| Formula | Space group | observed | Method | Remark | Formation energy [eV per atom] |
|---|---|---|---|---|---|
| BaZrGa₂Pb₂ | No. 38 | - | PBEsol | doubtful: it includes the strain energy of another functional's geometry | -0.26 |
| NbTiS₄ | No. 164 | - | r2SCAN+D3(BJ) | - | -1.41 |
| MgO | Fm-3m | formation enthalpy = -143.84 kcal/mol (fcc, 298 K) | LDA | - | -3.06 |
| SbVP₂Cl₂ | No. 187 | - | PBE+D3(BJ) | - | -0.32 |
| Ta2Nb4C3 | Cm | - | PBE | - | -0.58 |
| AuGa₂ | No. 140 | - | PBE | - | -0.15 |
| anhydrous zinc sulfate | No. 216 | ZnSO4 (orthorhombic, Pnma): formation enthalpy = -1.698 eV/atom (298 K) | r2SCAN | doubtful: it includes the strain energy of another functional's geometry | -1.52 |
| Ba₂SbTaO₆ | No. 123 | - | PBEsol | - | -2.51 |
| beta-Si3N4 | P63/m | formation enthalpy = -828 kJ/mol (powder, 298.15 K, fluorine combustion calorimetry) | PBE | - | -1.09 |
| HfTaSiGe | No. 31 | - | PET-OMat-S (machine-learned potential) | - | -0.30 |
| Sr₂NbTiO₆ | No. 87 | - | revPBE | doubtful: it includes the strain energy of another functional's geometry | -2.83 |
| SnZn₂Se₃ | No. 71 | - | PBEsol | - | -0.39 |
| Bi₂Sb₂P₃Br₃ | No. 8 | - | LDA | doubtful: it includes the strain energy of another functional's geometry | -0.07 |
| Au₃Cl₂Br | No. 139 | - | r2SCAN | doubtful: it includes the strain energy of another functional's geometry | 0.08 |
| CoPd₂Ni | No. 8 | - | MACE-MPA-0 (machine-learned potential) | - | 0.04 |
| CuAu-ordered Al₀.₅Ga₀.₅As | - | - | PBE | - | -0.42 |